First-principles data

DFT-r2SCAN gives tetragonal SnPt2Lu2 (space group P42/mnm) a formation energy of -1.19 eV/atom. HSE06+D3 predicts that monoclinic As2TeSe2 (space group Cm) has a formation energy of -0.01 eV/atom. r2SCANh gives triclinic V2F9 (space group P1) a formation energy of -3.02 eV/atom. DFT-PBE gives orthorhombic CuLiNa2Se2 (space group Ibam) a formation energy of -0.89 eV/atom. DFT-PBE gives tetragonal Co2EuP2 (space group I4/mmm) a formation energy of -0.94 eV/atom. DFT-r2SCAN gives rhombohedral K2NiSe2O6 (space group R-3m) a formation energy of -1.36 eV/atom. DFT-r2SCAN predicts that tetragonal Ni4Zr3As4 (space group I-42m) has a formation energy of -0.82 eV/atom. r2SCAN+rVV10 gives monoclinic aluminium titanate (space group Cc) a formation energy of -3.35 eV/atom. Experiment gives Al2TiO5 (Cmcm) a formation enthalpy of -2625.5 kJ/mol (298 K). r2SCAN0 gives cubic lithium hexafluorophosphate (space group Fm-3m) a formation energy of -3.06 eV/atom. In experiments on LiPF6 (R-3), the formation enthalpy is -2296 kJ/mol (298.15 K). r2SCAN+rVV10 gives rhombohedral In3Cs2Br9 (space group R3m) a formation energy of -1.31 eV/atom. r2SCAN+rVV10 predicts that K3In2Bi3 (space group Cmcm) has a formation energy of -0.43 eV/atom. r2SCAN+rVV10 predicts that trigonal ThRaBr6 (space group P-31c) has a formation energy of -2.09 eV/atom. DFT-r2SCAN predicts that rhombohedral Cu2Co15Th2 (space group R-3m) has a formation energy of -0.05 eV/atom. DFT-r2SCAN predicts that hexagonal Mo2VN3 (space group P63/mmc) has a formation energy of -0.74 eV/atom. DFT-r2SCAN predicts that trigonal NiLa2Ba6C (space group P-3m1) (no spin) has a formation energy of 0.03 eV/atom. DFT-r2SCAN gives tetragonal CuCsF4 (space group I4/mcm) a formation energy of -2.20 eV/atom. DFT-r2SCAN predicts that tetragonal InCu5Ti2 (space group P4/mmm) has a formation energy of 0.05 eV/atom. DFT-r2SCAN gives monoclinic lutetium tantalate (space group P21) a formation energy of -3.47 eV/atom. DFT-PBE gives SbI3 (space group R-3) a formation energy of -0.36 eV/atom. Measurements on it find a formation enthalpy of -100.42 kJ/mol (298 K). rev-vdW-DF2 gives monoclinic SbICl2 (space group P21/m) a formation energy of -0.76 eV/atom. DFT-r2SCAN predicts that Al4Si2C5 (space group R-3m) (no spin) has a formation energy of -0.18 eV/atom. DFT-r2SCAN predicts that YbPt2Si2 (space group P4/nmm) has a formation energy of -1.08 eV/atom. DFT-PBE gives tetragonal BeIr5Sc2B2 (space group P4/mbm) a formation energy of -0.81 eV/atom. DFT-r2SCAN predicts that Li3CaF5 (space group Cmcm) has a formation energy of -3.47 eV/atom.